Simulation summary

Q: What does r2SCAN+rVV10 give for Ag5 I6 Li1 (P3m1)?
A: The volume per atom is 32.0 Å³ per atom.

Task: estimate the GGA-PBE result for Bi1 Ca3 Cl3 (Pm-3m).
Answer: volume per atom 31.5 Å³ per atom

Task: estimate the GGA-PBE result for Co2 Fe4 Mn3 Si3 (Imm2).
Answer: volume per atom 10.9 Å³ per atom

Q: What does GGA-PBE give for Ca2 Ge2 Mn1 (Cmcm)?
A: The volume per atom is 22.6 Å³ per atom.

Q: What does r²SCAN give for Ag4 Ba1 Ga4 (I422)?
A: The volume per atom is 21.8 Å³ per atom.

Task: estimate the r²SCAN result for Ba3 Be1 Mn2 O6 (C2).
Answer: volume per atom 15.8 Å³ per atom

Task: estimate the r²SCAN result for dittmarite-type KNiPO₄·H₂O.
Answer: volume per atom 10.7 Å³ per atom

Q: What does r²SCAN give for Bi3 La5 (P6₃/mcm)?
A: The volume per atom is 34.6 Å³ per atom.

Q: What does r2SCAN+rVV10 give for barium titanium trisulfide (BaTiS₃) (Cc)?
A: The volume per atom is 22.9 Å³ per atom.
When BaTiS3 (P63/mmc) is measured, the volume is 22.92 Å³/atom (diffraction).

Q: What does r2SCAN+rVV10 give for B7 Co4 Ta7 Te2 (Cm)?
A: The volume per atom is 13.1 Å³ per atom.

Q: What does r²SCAN give for RbRh2Ge2 (I4/mmm)?
A: The volume per atom is 22.9 Å³ per atom.

Q: What does r2SCAN+rVV10 give for Ag2 C4 Hg1 N4 (P1)?
A: The volume per atom is 16.9 Å³ per atom.